Simulation summary

Cd4SSe2Te in Pmmm by LAK -> calculated bandgap energy 0.00 eV
hexagonal Pb₂CSn in P6₃mc by DFT (LDA) -> calculated bandgap energy 0.00 eV
ordered In₀.₅Ga₀.₅S, free-standing 2D crystal, bilayer, one layer rotated by 180°, S directly above Ga by HSE06+D3(BJ) -> calculated bandgap energy 2.24 eV
CdHgTe2 in P3m1 by DFT-r2SCAN -> calculated bandgap energy 0.23 eV
GaS, free-standing 2D crystal, 180°-twisted bilayer with S in the hollow position by vdW-DF-cx -> calculated bandgap energy 2.06 eV
tetragonal GaIn₂As₃ in I4̄m2 by PBE0 -> calculated bandgap energy 1.13 eV
tetragonal ordered CaTe₀.₅Se₀.₅ in P4/nmm, 2/2 SL by HSE06@PBE -> calculated bandgap energy 2.47 eV
MoTe2, sheet, two layers, turned 180°, Te over Mo by HSE06@PBE -> calculated bandgap energy 1.39 eV
monoclinic Ga₃Al₃P₂As₂Sb₂ in Pc, 2/2 SL by DFT-PBE -> calculated bandgap energy 0.16 eV
tetragonal Ta₂LaCeSe₂ in P4mm by DFT (LDA) -> calculated bandgap energy 0.00 eV
trigonal ordered Al₀.₅Ga₀.₅N in P3m1, 1/1 SL by HSE06@PBE -> calculated bandgap energy 3.99 eV
WSSe, free-standing 2D crystal, bilayer, parallel stacking, S over W by PW91 -> calculated bandgap energy 1.06 eV
chalcopyrite AgAlS2 in I-42d by SCAN -> calculated bandgap energy 2.41 eV [measured: band gap 3.13 eV (single crystal, room-temperature gap)]
SiSSe, sheet, two layers, parallel, Se over Se by HSE06@PBE -> calculated bandgap energy 1.16 eV
orthorhombic Fe₂SiP in Pmc2₁ by DFT-r2SCAN -> calculated bandgap energy 0.00 eV
YNbO4 in P2/c by HSE06@PBE -> calculated bandgap energy 5.39 eV [measured: YNbO4 (monoclinic fergusonite, C2/c): band gap 4.55 eV (powder, UV-vis diffuse reflectance)]
Sb2FeGaO6 in R3 by HSE03 (remark: not the ground state) -> calculated bandgap energy 2.60 eV
orthorhombic Pb₂Si₂CGe₃ in Pmm2 by DFT-r2SCAN -> calculated bandgap energy 0.00 eV
VMoSSeTe2 in P3m1, 1 + 1 superlattice by RPBE -> calculated bandgap energy 0.00 eV
WSe₂, free-standing 2D crystal by r2SCAN+rVV10 -> calculated bandgap energy 1.78 eV
monoclinic ordered Mg₀.₅Cd₀.₂₅Zn₀.₂₅Se₀.₅S₀.₅ in Cm, 4/4 SL by DFT-HSE06 -> calculated bandgap energy 1.46 eV
Hf2N2IBr, sheet, two layers, turned 180°, I over N by AM05 -> calculated bandgap energy 0.44 eV
trigonal ordered In₀.₇₅Ga₀.₂₅Te₀.₅S₀.₅ in P3m1 by HSE06@PBE -> calculated bandgap energy 1.03 eV
trigonal ordered In₀.₅Al₀.₅P₀.₅Sb₀.₅ in P3m1 by DFT-PBE -> calculated bandgap energy 0.00 eV
Y₂Te₂Se, free-standing 2D crystal, bilayer, parallel stacking, Te over Y by DFT-HSE06 -> calculated bandgap energy 1.25 eV
orthorhombic SnCsIClBr in Pmm2, 2/2 SL by DFT-PBEsol -> calculated bandgap energy 0.53 eV
BSb, free-standing 2D crystal, 2L, θ = 180°, Sb atop Sb by DFT-HSE06 -> calculated bandgap energy 0.00 eV
ordered In₀.₅Ga₀.₅O, free-standing 2D crystal, parallel bilayer, O-on-O stacking by PBE+D3(BJ) (remark: doubtful: the gap is so narrow that the bands may be crossed or inverted) -> calculated bandgap energy 0.12 eV
tetragonal ordered Si₀.₅Ge₀.₅ in I4̄m2, 3/3 SL by DFT-HSE06 -> calculated bandgap energy 1.10 eV [measured: Si0.5Ge0.5 (alloy, amorphous): optical gap 1.43 eV (film, hydrogenated a-Si,Ge:H, about 50 at.% Ge, magnetron sputtered, Tauc plot)]
rhombohedral ordered Sn₀.₂₅Ge₀.₇₅Te₀.₅Se₀.₅ in R3m, 2/2 SL by DFT-PBEsol -> calculated bandgap energy 0.33 eV
Ag2AlGaTe4 in P3m1, 1 + 1 superlattice by DFT-HSE06 -> calculated bandgap energy 0.00 eV
hexagonal IrAgCo₆ in P6̄m2, 1/1 SL by DFT-PBE -> calculated bandgap energy 0.00 eV